Simulation summary

Formula & Symmetry & Case & Theory & Remark & Calculated largest gap near E$_F$ [eV] & Calculated E$_{gap}$ (HOMO-LUMO) [eV] & lab value \\
\hline
ordered AlP$_{0.5}$As$_{0.5}$ & P3m1 & neutral arsenic vacancy (VAs), 36-atom cell & PBE & doubtful: the moment doesn't fit the electron count, so bands are partly filled on this k-mesh & 0.920 & 0.000 & - \\
phenacite-type trigermanium tetranitride & - & silicon substitutional on germanium (SiGe), 1 in 12 & PBEsol & - & 2.184 & 2.184 & - \\
ordered SnS$_{1.5}$Se$_{0.5}$ & R-3m & bromine substitutional on selenium (BrSe), 1 in 4 & r²SCAN+D3(BJ) & - & 1.099 & 0.000 & - \\
HgZn7Te8 & Pm & B substituting for Zn (site 7 of 7), 7.14% B & PBEsol & - & 0.302 & 0.000 & - \\
orthorhombic silicon(IV) sulfide & - & neutral silicon vacancy (VSi), 36-atom cell & HSE06@PBE & - & 3.447 & 3.447 & - \\
MgSiO$_3$ (magnesium metasilicate) & C2/m & neutral oxygen vacancy (VO) (next to 1 Si), 30-atom cell & HSE06@PBE & - & 4.339 & 4.339 & undoped MgSiO3 (enstatite, Pbca): band gap 8.8 eV (300 K, normal-incidence specular reflectance) \\
HfVO4 & Pmn21 & W substituting for V, 1 in 4 & B3LYP & doubtful: the k-mesh, or the interpolation on it, may be too coarse & 0.885 & 0.000 & - \\
Ge5HfN8 & I-4 & - & HSEsol & - & 2.829 & 2.829 & - \\
Li$_2$IrReO$_6$ & R3 & - & HSE06@PBE & - & 1.140 & 1.140 & - \\
AlN (aluminium nitride) & Cmc2$_1$ & under +3% of biaxial strain in the (10-10) plane & HSE06 & - & 5.129 & 5.129 & unstrained AlN (wurtzite, P63mc): band gap 6.09 eV (single crystal, 10 K, spectroscopic ellipsometry and photoluminescence) \\
ScAl$_2$N$_3$ & P6$_3$mc & - & r²SCAN & - & 3.653 & 3.653 & - \\
In$_5$AlN$_6$ & P3m1 & neutral nitrogen vacancy (VN) (site 5 of 6), 36-atom cell & PBE & - & 0.416 & 0.000 & - \\